Simulation summary

Calculations on Br5ClGa2Rb2 [P1] with PBEsol yield a transverse speed of sound in a polycrystal of 0.926 km/s and an elastic Debye temperature of 94.26 K.
Calculations on Cd4SSe2Te [P-4m2] with r2SCAN yield a mean electron effective mass of 0.10 electron masses.
Calculations on AgCu2SbTe4 [I-42m] (in the AgCu2AsTe4 lattice) with SCAN+rVV10 yield a density of states within about 0.2 eV of the Fermi level of 0.146 states/eV per atom.
With r²SCAN+D3(BJ), we obtain for AgCaSb [F-43m] a volume of 25.6 Å³ per atom. In experiments on AgCaSb (Pnma), the volume is 24.75 Å³/atom (diffraction).
With PBEsol, we obtain for InAlPBi [Pmc21] (remark: metallic, and in good metals electrons carry most of the heat; the lattice part leaves out scattering by electrons, so may be too high) a lowest optical phonon at the zone centre (negative if imaginary) of 15.49 cm⁻¹, a mean lattice thermal conductivity at 300 K of 5.477 W/(m K) and a mean lattice thermal conductivity at 300 K with a single isotope of each element of 5.480 W/(m K).
With PBEsol, we obtain for MgPd6Y [P4/mmm] (in the CaMgPd6 lattice) a resistivity from phonons at 300 K (in the basal plane) of 16.42 μΩ cm, a resistivity from phonons at 300 K (along c) of 16.55 μΩ cm, an electron-phonon coupling constant λ of 0.307 and an electrons' mean free path at 300 K of 8.985 nm.
Calculations on GaPt7 [Fm-3m] (in the Rh7Ga lattice) with PBEsol (remark: doubtful) yield a density of states within about 0.2 eV of the Fermi level of 0.956 states/eV per atom.
Calculations on MgNiSc [Cmcm] with HISS yield a density of states within about 0.2 eV of the Fermi level of 0.541 states/eV per atom.